DFT results

Crystal; Space group; System; Theory; Remark; Result; experiment
Ag₄In; C2/m; -; DFT (LDA); -; density of states within about 0.2 eV of the Fermi level 0.285 states/eV per atom; -
Ru₂CoAl₄; R3̄m; uniaxial strain ε = +2% along [112̄0]; DFT (LDA); -; density of states within about 0.2 eV of the Fermi level 0.504 states/eV per atom; -
Ti2Hf2CN3; Imm2; -; HSE12+SOC; -; density of states within about 0.2 eV of the Fermi level 0.235 states/eV per atom; -
Ru2AgGa4; I4/mmm; -; DFT (LDA); -; density of states within about 0.2 eV of the Fermi level 0.464 states/eV per atom; -
beta-W-type Nb₃In; -; under 3 GPa; DFT (r2SCAN); -; density of states within about 0.2 eV of the Fermi level 1.450 states/eV per atom; -
TbRu₂B₂; I4/mmm; uniaxial strain ε = -1% along [110]; HSEsol; -; "density of states within about 0.2 eV of the Fermi level 0.259 states/eV per atom; spin polarisation near the Fermi level 9.16 %; largest spin moment on one atom 6.052 μB"; -
Rh₂Ni₃; Immm; (100) plane strained biaxially by -1.5%; DFT (LDA); -; "density of states within about 0.2 eV of the Fermi level 2.000 states/eV per atom; largest spin moment on one atom 0.000 μB"; -
WRuCoNi; Pmmm; -; hybrid DFT (HSE06); -; "density of states within about 0.2 eV of the Fermi level 0.445 states/eV per atom; spin polarisation near the Fermi level 27.54 %; largest spin moment on one atom 1.964 μB"; -
LuZn; Pm3̄m; at the lattice parameters of ZrZn; DFT (PBEsol); -; "density of states within about 0.2 eV of the Fermi level 0.942 states/eV per atom; mean Fermi velocity 3.365 10⁵ m/s; Drude plasma energy (mean over directions) 4.746 eV; resistivity times mean free path, ρλ (mean over directions) 9.662 10⁻¹⁶ Ω m²"; -
TiPdZnIn; F-43m; -; hybrid DFT (HSE06); -; "density of states within about 0.2 eV of the Fermi level 0.404 states/eV per atom; mean Fermi velocity 5.138 10⁵ m/s"; -
Au₂Ge₂BiSb; Pm; -; HSEsol; doubtful: it relaxed to a cell whose proportions differ from the given one's by over 8%; density of states within about 0.2 eV of the Fermi level 0.382 states/eV per atom; -
alpha-Ta; -; uniaxial strain ε = +2.4% along [111]; DFT (PBEsol); -; "density of states within about 0.2 eV of the Fermi level 1.367 states/eV per atom; mean Fermi velocity 5.884 10⁵ m/s; Drude plasma energy (mean over directions) 9.007 eV; Drude plasma energy (in the basal plane) 8.996 eV; Drude plasma energy (along c) 9.027 eV; resistivity times mean free path, ρλ (mean over directions) 4.136 10⁻¹⁶ Ω m²"; unstrained Ta (Im-3m): plasma energy 6.2 eV, plasma energy 7.2 eV (295 K, Drude fit)
Ni2Si; Pmmn; on the lattice of Ni2Ge; LDA (VWN); -; density of states within about 0.2 eV of the Fermi level 0.386 states/eV per atom; -
PdNi₂Ga; P4/mmm; (110) plane strained biaxially by +0.8%; DFT (PBEsol); -; "density of states within about 0.2 eV of the Fermi level 0.915 states/eV per atom; mean Fermi velocity 2.534 10⁵ m/s; spin polarisation near the Fermi level -43.51 %; largest spin moment on one atom 0.349 μB; energy relative to the unstrained cell 1.610 meV/atom; mean in-plane stress, positive in tension 2.674 GPa"; -
TiTaWAl; P4mm; -; HISS+SOC; -; "density of states within about 0.2 eV of the Fermi level 0.356 states/eV per atom; mean Fermi velocity 4.052 10⁵ m/s"; -
Y3Pt2NiGa3; P-62m; -; hybrid DFT (HSE06); doubtful; density of states within about 0.2 eV of the Fermi level 0.561 states/eV per atom; -